First-principles data

K2NaInP2 in Ibam
functional: vdW-DF3-opt2
volume per atom: 27 Å³ per atom
experiment: volume 27.34 Å³/atom (diffraction)

CuPSe3 in #148
functional: GGA-PBEsol
volume per atom: 21 Å³ per atom

Zr6RuSb2 in #189
functional: r²SCAN
volume per atom: 22 Å³ per atom

YbCdPb in #186
functional: r²SCAN
volume per atom: 27 Å³ per atom

Au2InGaS4 in #10
functional: r²SCAN
volume per atom: 22 Å³ per atom

Bi4SnS7 in #164
functional: r2SCAN+rVV10
volume per atom: 26 Å³ per atom

K2Pd3Te4 in #69
functional: r2SCAN+rVV10
volume per atom: 29 Å³ per atom

Heusler Co2TaAl
functional: r²SCAN
volume per atom: 13 Å³ per atom

Cs[B(OH)3]Cl in #143
functional: r²SCAN
volume per atom: 17 Å³ per atom

BaPb2P2 in #164
functional: r2SCAN+rVV10
volume per atom: 31 Å³ per atom

La3Mg2Be2Si4 in #47
functional: r²SCAN
volume per atom: 21 Å³ per atom

Tl2SrCl4 in P4/mmm
functional: r2SCAN+rVV10
volume per atom: 28 Å³ per atom

Li2BC in #166
functional: r2SCAN+rVV10
volume per atom: 10 Å³ per atom

KCu3Te2 in #12
functional: r²SCAN
volume per atom: 23 Å³ per atom
experiment: volume 23.66 Å³/atom (diffraction)

high carnegieite (NaAlSiO4)
functional: r2SCAN+rVV10
volume per atom: 14 Å³ per atom
experiment: volume 14.30 Å³/atom (diffraction)

K4TaSe4F in #215
functional: r²SCAN
volume per atom: 33 Å³ per atom